Simulation summary

Calculations on ordered Cs₀.₂₅Rb₀.₂₅K₀.₅Cl (P2/m) with AM05 yield a theoretical band gap of 5.07 eV.

Calculations on δ′-niobium mononitride (P6₃/mmc) (+1.12% shear strain between [0001] and [1-100]) with hybrid DFT (HSE06) yield a theoretical band gap of 0.00 eV. In experiments on unstrained NbN (phase not stated), the band gap is 0 eV (a metal, no gap).

Calculations on Co₂Pt₄AuCu (P4mm) (+1.5% biaxial strain in the (110) plane) with DFT (r2SCAN) yield a theoretical band gap of 0.00 eV.

Calculations on Pt₅SnSb (P4/mmm) with hybrid DFT (HSE06) yield a theoretical band gap of 0.00 eV.

Calculations on BeCdSiO₄ (I-4) with DFT (PBEsol) yield a theoretical band gap of 3.04 eV.

With hybrid DFT (HSE06), we obtain for ZrPd₃Ge₂Si₂ (Pm) (on the lattice of ZrCo3Ge2Si2) a theoretical band gap of 0.00 eV.

With HSE06@PBE, we obtain for ordered MgSe₀.₅Te₀.₅ (P-4m2) a theoretical band gap of 2.76 eV.

With GW (G0W0 from r²SCAN), we obtain for ordered Ga₀.₂Al₀.₈N (I-4) (+1% uniaxial strain along [110]) a theoretical band gap of 4.77 eV.

With HSE06+D3, we obtain for ordered GaSe₀.₅S₀.₅ (R3m) (R3m order with 33% unlike pairs) a theoretical band gap of 2.16 eV.

With hybrid DFT (HSE06), we obtain for In₂O₂Te (I4/mmm) a theoretical band gap of 0.00 eV.

With HSE06@PBE, we obtain for α-cristobalite GeO2 (P41212) a theoretical band gap of 5.30 eV. In experiments on GeO2 (rutile, P42/mnm), the band gap is 4.68 eV (10 K, optical absorption).

With hybrid DFT (HSE06), we obtain for RbCoO₂ (P6₃/mmc) a theoretical band gap of 3.83 eV.

Calculations on Y₃GaAl₃P₇ (R3m) with MVS yield a theoretical band gap of 1.80 eV.

Calculations on FeAgO₄ (I-4) (+1.6% biaxial strain in the (100) plane, other dimensions held) with DFT (PBEsol) yield a theoretical band gap of 0.00 eV.

Calculations on Ta₄VWMn₂ (P4/mmm) with AM05 yield a theoretical band gap of 0.00 eV.

With HSE06@PBE, we obtain for MgTe (F-43m) a theoretical band gap of 3.24 eV. Measurements on it find a band gap of 3.67 eV (2 K).